First-principles data

formula & space group & case & method & remark & result & lab value \\
\hline
α-Ca & - & - & r²SCAN & - & unit cell dimension a 5.567 Å; density ρ 1.543 g cm⁻³; average nearest-neighbor distance 3.936 Å; min. Ca–1NN distance 3.936 Å; first-shell Ca bond distance (max.) 3.936 Å & a = 5.588 Å (ccp, 298 K, average of several determinations), density 1550 kg/m³, or 1.55 g/cm³ (α fcc, 298 K) \\
In3GaAs3Sb & Pm & -1.5% uniaxial deformation along [001] & r²SCAN & - & unit cell dimension a 7.486 Å; b 4.340 Å; length of lattice vector c 7.402 Å; density ρ 5.547 g cm⁻³; average nearest-neighbor distance 2.582 Å; min. Sb–1NN distance 2.626 Å & - \\
tetragonal scheelite BiVO4 & - & - & r²SCAN & - & unit cell dimension a 5.121 Å; length of lattice vector c 11.62 Å; density ρ 7.059 g cm⁻³; average nearest-neighbor distance 1.841 Å; min. V–1NN distance 1.723 Å; first-shell V bond distance (max.) 1.723 Å & a = 5.147, c = 11.722 Å (tetragonal scheelite type); BiVO4 (pucherite, Pbcn): density 6.69 g/cm³ \\
MgCd3SeTe3 & Pmm2 & +2% uniaxial strain along [010] & r²SCAN & - & unit cell dimension a 4.641 Å; b 4.560 Å; length of lattice vector c 12.54 Å; density ρ 5.152 g cm⁻³; average nearest-neighbor distance 2.761 Å; min. Cd–1NN distance 2.703 Å & - \\
V3Mo2 & R-3m & -0.75% uniaxial deformation along [0001] & r²SCAN & - & unit cell dimension a 4.252 Å; length of lattice vector c 13.50 Å; density ρ 8.123 g cm⁻³; average nearest-neighbor distance 2.600 Å; min. Mo–1NN distance 2.594 Å; first-shell Mo bond distance (max.) 2.690 Å & - \\
HgBe3S3Se & R3m & - & r²SCAN & - & unit cell dimension a 3.642 Å; length of lattice vector c 36.80 Å; density ρ 4.747 g cm⁻³; average nearest-neighbor distance 2.147 Å & - \\
B4P2AsSb & Pmm2 & at 10 gigapascals & r²SCAN & - & unit cell dimension a 3.298 Å; b 6.608 Å; length of lattice vector c 4.696 Å; density ρ 4.897 g cm⁻³; average nearest-neighbor distance 1.989 Å; min. P–1NN distance 1.949 Å & - \\
inverse perovskite Sr3SnO & - & - & r²SCAN & - & unit cell dimension a 5.153 Å; density ρ 4.826 g cm⁻³; average nearest-neighbor distance 2.790 Å; average distance d_avg from Sn to the 12 nearest atoms 3.643 Å & a = 5.137 Å (300 K, synchrotron powder XRD), density 4.78 g/cm³ (perovskite type) \\
PtS & P42/mmc & - & r²SCAN & - & unit cell dimension a 3.497 Å; length of lattice vector c 6.111 Å; density ρ 10.10 g cm⁻³; average nearest-neighbor distance 2.322 Å; min. Pt–1NN distance 2.322 Å; first-shell Pt bond distance (max.) 2.322 Å & a = 3.47, c = 6.11 Å (cooperite, 298 K, X-ray diffraction), density 10.04 g/cm³ (300 K) \\
Ba3SiO5 & I4/mcm & - & r²SCAN & - & unit cell dimension a 7.298 Å; length of lattice vector c 11.27 Å; density ρ 5.752 g cm⁻³; average nearest-neighbor distance 2.116 Å & a = 7.302, c = 11.218 Å (diffraction) \\
GaAl2P3 & P3m1 & - & r²SCAN & - & unit cell dimension a 3.865 Å; length of lattice vector c 9.463 Å; density ρ 2.938 g cm⁻³; average nearest-neighbor distance 2.365 Å; min. Al–1NN distance 2.365 Å; first-shell Al bond distance (max.) 2.371 Å & - \\
CaHfSb2 & Cm & - & r²SCAN & - & unit cell dimension a 7.282 Å; b 4.203 Å; length of lattice vector c 7.814 Å; density ρ 6.750 g cm⁻³; average nearest-neighbor distance 2.984 Å; average distance d_avg from Hf to the 6 nearest atoms 2.928 Å & - \\
Rb2AgBr3Cl & Amm2 & - & r²SCAN & - & unit cell dimension a 4.437 Å; b 10.54 Å; length of lattice vector c 10.98 Å; density ρ 3.584 g cm⁻³; average nearest-neighbor distance 2.777 Å & - \\
SrAgGe3 & Fmm2 & - & r²SCAN & doubtful: the k-mesh, or the interpolation on it, may be too coarse & unit cell dimension a 6.449 Å; b 6.500 Å & - \\
ScHfSn & P4/nmm & - & r²SCAN & - & unit cell dimension a 4.232 Å; length of lattice vector c 7.815 Å; density ρ 8.117 g cm⁻³; average nearest-neighbor distance 3.007 Å & - \\
AgGaSTe & I212121 & - & r²SCAN & - & unit cell dimension a 5.863 Å; b 6.286 Å; length of lattice vector c 11.16 Å; density ρ 5.444 g cm⁻³; average nearest-neighbor distance 2.463 Å & - \\
Ag2CdGeTe2Se2 & C2 & -1.5% (100) biaxial strain & r²SCAN & - & unit cell dimension a 13.96 Å; b 6.042 Å; length of lattice vector c 6.015 Å; density ρ 5.849 g cm⁻³; average nearest-neighbor distance 2.543 Å; min. Ag–1NN distance 2.629 Å & - \\
PbSnSSe & R3m & at 1 gigapascals & r²SCAN & - & unit cell dimension a 4.216 Å; density ρ 6.847 g cm⁻³; ΔV/V0 -2.355 % & - \\
Na2MnSnS4 & I-4 & +1% (001) biaxial strain & HSE & - & unit cell dimension a 6.438 Å; length of lattice vector c 10.02 Å; density ρ 2.783 g cm⁻³; average nearest-neighbor distance 2.504 Å; min. Sn–1NN distance 2.399 Å; first-shell Sn bond distance (max.) 2.399 Å & - \\
La3CuSnSe7 & P63 & -1.2% biaxial strain in the (0001) plane & r²SCAN & - & unit cell dimension a 10.64 Å; length of lattice vector c 6.506 Å; density ρ 5.995 g cm⁻³; average nearest-neighbor distance 2.578 Å; min. Sn–1NN distance 2.506 Å; first-shell Sn bond distance (max.) 2.539 Å & unstrained La3CuSnSe7 (hexagonal, P63): a = 10.721, c = 6.277 Å, density 6.1208 g/cm³ (calculated from X-ray cell) \\
TiIrCoAl & F-43m & - & r²SCAN & - & unit cell dimension a 5.992 Å; density ρ 10.07 g cm⁻³; average nearest-neighbor distance 2.595 Å & - \\
BaPdZn2 & R-3m & - & r²SCAN & - & unit cell dimension a 4.420 Å; length of lattice vector c 17.11 Å; density ρ 6.447 g cm⁻³; average nearest-neighbor distance 2.767 Å & - \\
Al3NPAs & Imm2 & -3% (001) biaxial strain & r²SCAN & - & unit cell dimension a 3.567 Å; b 3.570 Å; length of lattice vector c 15.66 Å; density ρ 3.345 g cm⁻³; average nearest-neighbor distance 2.162 Å; min. N–1NN distance 2.003 Å & - \\
Cd3ZnSeTe3 & Cm & - & GGA-PBEsol & - & unit cell dimension a 14.73 Å; b 4.440 Å; length of lattice vector c 7.683 Å; density ρ 5.795 g cm⁻³; average nearest-neighbor distance 2.641 Å; cell angle beta (conventional cell) 99.77 ° & - \\